Simulation summary

According to LDA, ZrTiSiGe in Pm (at 9 GPa) has a V/N of 15 Å³ per atom.
According to PBE, cubic LAO in Pm-3m (uniaxial strain ∥ [110]: +1%) (remark: doubtful) has a directionally averaged hole effective mass (harmonic mean) of 0.922 m₀.
According to PBEsol, NaVO2 in C2/m ((001)-plane biaxial strain: +0.5%) has a V/N of 10 Å³ per atom.
According to WC, Ni2Si (dinickel silicide) in Fm-3m (at the lattice parameters of Pd2Si) has a N(E) within ~0.2 eV of E_F of 0.867 states/eV per atom, a Fermi velocity averaged over the Fermi surface of 3.863 10⁵ m/s and a highest spin magnetic moment among all atomic sites of 0.000 μB.
According to PBE, Hf2TiCN2 in I4mm ((001)-plane biaxial strain: +1%) has a computed band gap of 0.0 eV.
According to MACE-MPA-0 (machine-learned potential), HfTiV2O8 in Cmm2 (uniaxial strain ∥ [100]: -2.4%) has an energy relative to the unstrained structure of 5.737 meV per atom and a uniaxial tensile stress (negative in compression) of -7.175 GPa.
At the CHGNet 0.3.0 (machine-learned potential) level, La3FeAl2O9 in P4/mmm (uniaxial strain ∥ [001]: +1.5%) shows an energy relative to the unstrained structure of 1.605 meV per atom and a uniaxial tensile stress (negative in compression) of 3.017 GPa.
According to r²SCAN+rVV10, B2 MgAg has an elastic constant C44 of 57.17 GPa, a ν (Hill average) of 0.302, a longitudinal sound velocity v_l (polycrystalline) of 4.391 km/s, a polycrystalline shear wave velocity of 2.339 km/s and a Debye temperature Θ_D from the average sound velocity of 298.2 K. Measurements on it find a C44 of 47.55 GPa (single crystal, 300 K, ultrasonic pulse-echo).
At the PET-OMat-S (machine-learned potential) level, In4NPAs2 in P-42m shows an elastic constant C44 of 34.61 GPa.
According to PET-OMat-S (machine-learned potential), a sheet of Sb2SeTe2 (remark: without LO-TO splitting) has an ω_max(Γ) of 174 cm⁻¹.
At the PET-MAD-S 1.6 (machine-learned potential) level, ZrTaSi2 in Pmmm shows a modulus of rigidity (Hill average) of 56.89 GPa and a Hill Young's modulus E_H of 148.6 GPa.
According to PBEsol, Pb3HfTi2O9 in Cmmm has a computed band gap of 2.0 eV.
According to PBE, TaO2H in P4/mmm has an electron effective mass of 0.48 m₀.
At the PBE level, PdPt2Ni in Pmmm shows a total magnetic moment per atom of 0.4 μ_B/atom.
According to PET-OMat-S (machine-learned potential), Co3Ag in P-6m2 has a wavenumber of the lowest-lying optical phonon at the Brillouin zone centre (negative if imaginary) of 60.10 cm⁻¹.
According to PET-OMat-S+D3(BJ) (machine-learned potential), ordered In0.75Ga0.25Se in P3m1 has a formation energy from the elements of -0.5 eV per atom.
At the PBEsol level, MgZnGe2O6 in R3 shows an elastic constant C33 of 270.6 GPa and an elastic constant C44 of 55.63 GPa.
According to revPBE, SiGe in P63/mmc (remark: doubtful: it includes the strain energy of another functional's geometry) has an energy difference ΔE with respect to the I-4m2 phase of 26.47 meV per atom.
According to SCAN, CuAu-ordered GaAs0.5Sb0.5 (remark: doubtful: the gap is so narrow that the bands may be crossed or inverted) has a computed smallest direct gap of 0.074 eV. Experimentally, GaAs0.5Sb0.5 (alloy, F-43m) has a band gap of 0.81 eV.
At the HSEsol level, calcite-type scandium borate in R-3c (applied [0001]–[1-100] shear of +2.4%) shows a computed band gap of 6.2 eV.
At the PET-OMAD-S (machine-learned potential) level, NiTa2 in Fm-3m (uniaxial ε_[001] = +1.6%, ε_⊥ = 0) shows an energy relative to the unstrained structure of 2.589 meV per atom and a uniaxial tensile stress (negative in compression) of 3.030 GPa.
At the MACE-MPA-0 (machine-learned potential) level, PdNi2ZnSb4 in P2/m (remark: without LO-TO splitting) shows an ω_max(Γ) of 219 cm⁻¹.
According to HSE06, layered LCO has a computed band gap of 4.2 eV.
At the MEAM (force field) level, MnFe3 in P-6m2 shows an energy difference ΔE with respect to the Cmmm phase of -14.92 meV per atom.
According to PBEsol, Pt2Co3Ni3 in P4mm has a theoretical density of 13.20 g/cm3, a mean nearest-neighbour (NN) spacing of 2.533 Å, an a-axis lattice constant of 3.599 Å, a cell length c of 7.214 Å and a mean distance between the platinum site and the 12 closest atoms of 2.547 Å.
At the PBE+rVV10L level, cubic perovskite RbVF3 shows a highest spin magnetic moment among all atomic sites of 2.633 μB.
At the PBE+D3(BJ) level, ordered InTe0.5Se0.5 in R3m (remark: without LO-TO splitting) shows an ω_max(Γ) of 209 cm⁻¹.
According to PW91, Rb2MgC2O6 in R-3m has a computed smallest direct gap of 4.253 eV.
At the LDA level, HfSSe in P3m1 shows a computed band gap of 0.4 eV.
At the PW91 level, Mg2Pb in Fm-3m (-3% uniaxial strain along [001]) (remark: without LO-TO splitting) shows an ω_max(Γ) of 223 cm⁻¹.
At the PBEsol level, Pb2TiHfO6 in Amm2 (pressurized to 1.5 GPa) (remark: doubtful) shows an electron effective mass of 0.99 m₀.
At the SevenNet-0 (machine-learned potential) level, ordered Hf0.2Zr0.8S2 in I4/m (remark: without LO-TO splitting) shows an ω_max(Γ) of 313 cm⁻¹.